{"formula": "trigonal Ta3MoC2", "sg": "P3m1", "xc": "RPBE", "density of states within about 0.2 eV of the Fermi level [states/eV per atom]": 0.316}
{"formula": "C15 CaAl2", "xc": "DFT-LDA", "density of states within about 0.2 eV of the Fermi level [states/eV per atom]": 0.475}
{"formula": "β-NiZn", "sg": "Pm-3m", "case": "on the lattice of NiAl", "xc": "GGA-PBE", "density of states within about 0.2 eV of the Fermi level [states/eV per atom]": 0.590, "mean Fermi velocity [10⁵ m/s]": 4.529, "largest spin moment on one atom [μB]": 0.000}
{"formula": "cubic CdAu5", "sg": "F-43m", "xc": "GGA-PBEsol", "density of states within about 0.2 eV of the Fermi level [states/eV per atom]": 0.252, "shear modulus (Hill average) [GPa]": 24.12, "Young's modulus (Hill average) [GPa]": 68.34, "elastic constant C11 [GPa]": 153.4, "elastic constant C12 [GPa]": 128.1, "elastic constant C44 [GPa]": 37.12}
{"formula": "bcc molybdenum", "xc": "r²SCAN", "density of states within about 0.2 eV of the Fermi level [states/eV per atom]": 0.565, "mean Fermi velocity [10⁵ m/s]": 8.281, "Drude plasma energy (mean over directions) [eV]": 8.672, "resistivity times mean free path, ρλ (mean over directions) [10⁻¹⁶ Ω m²]": 6.240, "observed": "plasma energy = 7.5 eV; Mo (Im-3m): product of resistivity and mean free path = 7.7 10⁻¹⁶ Ω m² (film, 295 K, by Fuchs' model, Fuchs-Sondheimer fit of resistivity against thickness)"}
{"formula": "trigonal NiRhAl", "sg": "P3m1", "xc": "GGA-PBEsol", "density of states within about 0.2 eV of the Fermi level [states/eV per atom]": 0.583, "mean Fermi velocity [10⁵ m/s]": 4.436, "shear modulus (Hill average) [GPa]": 90.60, "Young's modulus (Hill average) [GPa]": 235.9, "elastic constant C11 [GPa]": 337.1, "elastic constant C12 [GPa]": 123.5}
{"formula": "famatinite (Cu3SbS4)", "case": "strained +1.5% in shear between [110] and [001]", "xc": "vdW-DF2", "density of states within about 0.2 eV of the Fermi level [states/eV per atom]": 0.523, "energy relative to the unstrained cell [meV/atom]": 0.363, "shear stress [GPa]": 0.343}
{"formula": "B2 AuZn", "sg": "Pm-3m", "case": "+1.6% equibiaxial strain in (001)", "xc": "GGA-PBEsol", "density of states within about 0.2 eV of the Fermi level [states/eV per atom]": 0.231, "mean Fermi velocity [10⁵ m/s]": 14.77, "Drude plasma energy (mean over directions) [eV]": 9.501, "Drude plasma energy (in the basal plane) [eV]": 9.526, "Drude plasma energy (along c) [eV]": 9.451, "resistivity times mean free path, ρλ (mean over directions) [10⁻¹⁶ Ω m²]": 8.100}
{"formula": "hexagonal WSi", "sg": "P-6m2", "xc": "GGA-PBEsol", "density of states within about 0.2 eV of the Fermi level [states/eV per atom]": 0.327, "mean Fermi velocity [10⁵ m/s]": 4.881, "shear modulus (Hill average) [GPa]": 117.8, "Young's modulus (Hill average) [GPa]": 302.3, "elastic constant C11 [GPa]": 306.2, "elastic constant C12 [GPa]": 147.2}
{"formula": "A7 antimony", "xc": "DFT-LDA", "remark": "doubtful", "density of states within about 0.2 eV of the Fermi level [states/eV per atom]": 0.087}
{"formula": "hexagonal W2VN3", "sg": "P-6m2", "case": "using the Nb2VN3 cell parameters", "xc": "r²SCAN", "density of states within about 0.2 eV of the Fermi level [states/eV per atom]": 0.526}
{"formula": "hexagonal VB2 (vanadium diboride)", "sg": "P6/mmm", "case": "using the TaB2 cell parameters", "xc": "r²SCAN", "density of states within about 0.2 eV of the Fermi level [states/eV per atom]": 0.556, "mean Fermi velocity [10⁵ m/s]": 3.919, "shear modulus (Hill average) [GPa]": 147.3, "Young's modulus (Hill average) [GPa]": 330.0, "elastic constant C11 [GPa]": 462.4, "elastic constant C12 [GPa]": 41.58, "observed": "unstrained VB2 (P6/mmm): Young's modulus = 510 GPa"}